Task: estimate the r²SCAN result for ordered Sr2Zn0.5Cd0.5Si2OS6 (space group P-4, tetragonal) (+3% [100] uniaxial strain, lateral dimensions fixed).
Answer: computed electronic band gap 3.55 eV

Q: What does WC give for Ag7AuAl2Sb (space group Cm, monoclinic) (remark: doubtful: it includes the strain energy of another functional's geometry)?
A: The formation energy from the elements is -0.07 eV per atom.

Q: What does r²SCAN give for ordered Cd0.875Mg0.125S0.75Se0.25 (space group P3m1, trigonal)?
A: The formation energy from the elements is -0.88 eV per atom.

Task: estimate the GGA-PBEsol result for Zr4C3O (space group R-3m, rhombohedral) (remark: without LO-TO splitting).
Answer: highest Γ-point phonon frequency 632 cm⁻¹

Q: What does GGA-PBEsol give for Zr5TaSi4 (space group P4/m, tetragonal)?
A: The density of states N(E) averaged over approximately E_F ± 0.2 eV is 0.625 states/eV per atom.

Q: What does r²SCAN give for ordered Ga2.5Al0.5NAs2 (space group Cm, monoclinic)?
A: The minimum first-shell coordination distance d_min of As is 2.376 Å and the maximum distance from As to its first-shell neighbors is 2.524 Å.

Task: estimate the PBEsol+SOC result for FePt4Zn (space group P4/mmm, tetragonal).
Answer: density of states N(E) averaged over approximately E_F ± 0.2 eV 0.646 states/eV per atom, max. atomic spin moment m_s 2.880 μB and maximum magnitude of the site-projected orbital moment 0.051 μB

Task: estimate the HSE result for ordered Cd2PdGa0.5Al0.5 (space group P-6m2, hexagonal).
Answer: density of states N(E) averaged over approximately E_F ± 0.2 eV 0.183 states/eV per atom

Task: estimate the EAM (force field) result for Fe8Ag (space group I4/mmm, tetragonal).
Answer: volume 12.3 Å³ per atom

Task: estimate the DFT-LDA result for half-Heusler NbIrGe.
Answer: formation energy from the elements -0.62 eV per atom

Q: What does N12 give for WNi8 (space group I4/mmm) (-2.4% uniaxial strain along [100])?
A: The density of states N(E) averaged over approximately E_F ± 0.2 eV is 1.094 states/eV per atom, the E(ε) − E(0) is 5.649 meV/atom and the uniaxial stress σ (positive in tension) is -7.082 GPa.

Q: What does LAK give for HfPd4Sn3 (space group R-3m, rhombohedral)?
A: The volume is 19.8 Å³ per atom.

Q: What does GLLB-SC give for open-framework elemental silicon (Si24) (uniaxial strain ∥ [001]: -0.8%)?
A: The computed minimum vertical band gap is 0.997 eV.
When unstrained Si (Cmcm) is measured, the smallest direct gap is 1.39 eV (powder, optical absorption edge).

Q: What does HSE give for silver iron disulfide (space group P63/mmc, hexagonal)?
A: The net magnetic moment μ is 0.25 Bohr magnetons per atom.

Task: estimate the HSE06+D3(BJ) result for Pt3TiTeSe7 (space group Cm, monoclinic) (remark: doubtful: it includes the strain energy of another functional's geometry).
Answer: formation energy from the elements -0.58 eV per atom

Q: What does GGA-PBEsol give for hexagonal tungsten silicide (+1.6% [1-100] uniaxial strain, lateral dimensions fixed)?
A: The computed electronic band gap is 0.00 eV.
In the lab, WSi2 (hexagonal, P6222) shows a band gap of 0.4 eV (film, from temperature dependence of resistivity, resistivity versus temperature).

Q: What does v2-sregTM give for FeRu4In5 (space group P4/mmm, tetragonal)?
A: The net magnetic moment μ is 0.23 Bohr magnetons per atom.

Task: estimate the HSE result for VSn2PtS8 (space group P-3m1, trigonal) (spins antiparallel between neighbouring (10-10) planes).
Answer: net magnetic moment μ 0.00 Bohr magnetons per atom

Task: estimate the SevenNet-0 (machine-learned potential) result for NbSn2 (space group Fddd, orthorhombic).
Answer: volume 22.8 Å³ per atom
Experiment gives it a volume of 22.12 Å³/atom (diffraction).

Task: estimate the r2SCANh result for C5H5ClIN (space group P21/m, monoclinic).
Answer: computed minimum vertical band gap 3.042 eV

Q: What does GGA-PBEsol give for LiHfRhSn (space group F-43m, cubic)?
A: The ε_s is 27.2.

Task: estimate the r2SCAN+D3(BJ) result for 1T-niobium(IV) sulfide (at p = 2 GPa).
Answer: a-axis lattice constant 3.345 Å, c 5.725 Å, ρ 4.701 g cm⁻³, mean NN distance 2.464 Å, minimum first-shell coordination distance d_min of S 2.464 Å and maximum distance from S to its first-shell neighbors 2.464 Å
In experiments on NbS2 (P-3m1), a = 3.42, c = 5.938 Å (film, 293 K, synchrotron powder XRD). In experiments on NbS2 (phase not stated) at ambient pressure, the density is 4.4 g/cm³.

Task: estimate the GGA-PBEsol result for Mn3CoNi4 (space group P4/mmm, tetragonal) (+1.5% (001) biaxial strain) (remark: doubtful).
Answer: E(ε) − E(0) 3.248 meV/atom

Task: estimate the SOGGA result for NbCo3Ge2 (space group P63/mmc, hexagonal).
Answer: net magnetic moment μ 0.02 Bohr magnetons per atom

Task: estimate the GGA-PBEsol result for Fe2Pt3Co7 (space group C2/m).
Answer: longitudinal wave velocity of the polycrystalline aggregate 5.453 km/s, shear sound speed (polycrystalline) 2.945 km/s and Debye temperature Θ_D from the average sound velocity 428.9 K

Q: What does r2SCAN+D3(BJ) give for ordered Hf0.8Zr0.2S1.8Te0.2 (space group P3m1, trigonal) (-0.5% (0001) biaxial strain)?
A: The volume is 22.9 Å³ per atom.

Q: What does GGA-PBEsol give for ZnGa2GeN4 (space group I-42m, tetragonal)?
A: The modulus of rigidity (Hill average) is 102.8 GPa, the aggregate Young's modulus Y (VRH) is 260.4 GPa, the C11 is 266.4 GPa, the C12 is 142.8 GPa and the C13 is 147.6 GPa.

Q: What does PBEsol+U give for Cr2TeO6 (space group P42/mnm) (spins ferromagnetic)?
A: The net magnetic moment μ is 0.67 Bohr magnetons per atom.

Q: What does r2SCAN+D3(BJ) give for SnPt2Se6 (space group C2/m, monoclinic) (uniaxial strain ∥ [010]: -1%)?
A: The a-axis lattice constant is 11.84 Å, the b is 3.709 Å, the c is 10.39 Å, the ρ is 7.796 g cm⁻³, the mean NN distance is 2.529 Å and the minimum first-shell coordination distance d_min of Pt is 2.502 Å.

Q: What does HSE give for gallia (space group Pnma, orthorhombic)?
A: The computed electronic band gap is 3.40 eV.
In the lab, Ga2O3 (β, C2/m) shows a band gap of 4.7 eV (approximate).

Q: What does rev-vdW-DF2 give for ordered GaTe0.5S0.5 (space group P-6m2, hexagonal) (P3m1-type order, 0% pairs of dissimilar atoms)?
A: The formation energy from the elements is -0.46 eV per atom.

Q: What does evGW0@r2SCAN give for SnH2Br2 (space group C2/c, monoclinic)?
A: The computed electronic band gap is 6.07 eV.